LAK gives CoNiSi [Pnma, No. 62] (remark: doubtful: it includes the strain energy of another functional's geometry) an E_f of -0.2 eV/atom.

HSE06 predicts that a two-dimensional (2D) nanosheet of S8Ti3Zr has a calculated energy band gap of 1.0 eV.

RPBE gives MnNi2Pt [Cmmm, No. 65] (remark: not the ground state; doubtful: it includes the strain energy of another functional's geometry) an E_f of -0.1 eV/atom.

RPBE predicts that PtSe4V [C2/m, No. 12] (-2.4% biaxial strain in the (100) plane, other dimensions held) has a total magnetic moment per atom of 0.2 μB per atom.

PET-OMat-S (machine-learned potential) predicts that Al4CoPt3 [R3, No. 146] has a C44 of 73.19 GPa.

PBEsol predicts that Be3MgO4 [I-42m, No. 121] has a calculated minimum vertical band gap of 5.699 eV.

PBE predicts that OZn [P42/mnm, No. 136] has a wavenumber of the lowest-lying optical phonon at the Brillouin zone centre (negative if imaginary) of 54.35 cm⁻¹.

MACE-MPA-0 (machine-learned potential) gives Ge2Pd5Ru2Si2 [P3m1, No. 156] (remark: without LO-TO splitting) a maximum zone-center phonon frequency (no LO-TO splitting) of 292 cm⁻¹.

PET-OMAD-S (machine-learned potential) predicts that GeSiO4 [P63] (+3% uniaxial strain along [0001], other dimensions held) has an energy difference ΔE with respect to the unstrained lattice of 8.860 meV atom⁻¹ and a uniaxial tensile stress (negative in compression) of 5.723 GPa.

RPBE predicts that GaIn3O6 [R3, No. 146] (-1.5% biaxial strain in the (0001) plane) has a calculated minimum vertical band gap of 1.731 eV.

GLLB-SC gives Ge2S5SbSc [P3m1, No. 156] a harmonic mean of the directional hole effective masses of 0.671 m_e.

r²SCAN predicts that Nb2Se8TiV [C2/m, No. 12] (+1.5% biaxial strain in the (001) plane) has a density of states N(E) averaged over approximately EF ± 0.4 eV of 0.442 states/eV per atom, a spin polarization around the Fermi energy of 55.87 % and a maximum atom-resolved spin moment of 1.865 Bohr magnetons.

LDA gives NbSSe [P-6m2] an average volume per atom of 19 Å3/atom.

PBEsol predicts that MnOsTi2 [Fm-3m, No. 225] (at 6 GPa) has a total magnetic moment per atom of 0.1 μB per atom.

PBE+D3(BJ) predicts that Ruddlesden–Popper Cl2Co2O5Sr3 (-1.5% uniaxial strain along [110]) has an average volume per atom of 15 Å3/atom. As measured, unstrained Cl2Co2O5Sr3 (I4/mmm) has a volume of 15.33 Å³/atom (diffraction).

MACE-MPA-0 (machine-learned potential) predicts that MgCu2-type BaPd2 (on the lattice of BaRh2) has a longitudinal acoustic velocity (polycrystalline average) of 3.820 km s⁻¹, a transverse elastic wave velocity in the polycrystal of 1.925 km s⁻¹ and a Debye temperature (elastic) of 233.6 K.

RPBE predicts that a two-dimensional (2D) nanosheet of Hf4S5Se3 (+1.2% biaxial strain in its plane) has a VBM depth below vacuum of 5.9 eV.

PBE gives C2K2Pt [P-3m1, No. 164] a bulk modulus of 39 GPa.

PBEsol predicts that CoPt3Si4 [Pm] has a density of states N(E) averaged over approximately EF ± 0.2 eV of 0.281 states/eV per atom.

LDA gives Co4Cu2IrNi [P2/m, No. 10] a calculated energy band gap of 0.0 eV.

SCAN gives GeNi2Si [Pmn21, No. 31] a density of states N(E) averaged over approximately EF ± 0.2 eV of 0.269 states/eV per atom.

rev-vdW-DF2 gives GaN5O14 [I-4, No. 82] (at 1.5 GPa) an average volume per atom of 11 Å3/atom. Experimentally, GaN5O14 (C2) at ambient pressure has a volume of 12.78 Å³/atom (173 K, diffraction).

PBEsol predicts that InLi3 [Fm-3m, No. 225] has an average volume per atom of 18 Å3/atom.

PBE predicts that In2GaAlAs4 [Pmm2] has a calculated minimum vertical band gap of 0.446 eV.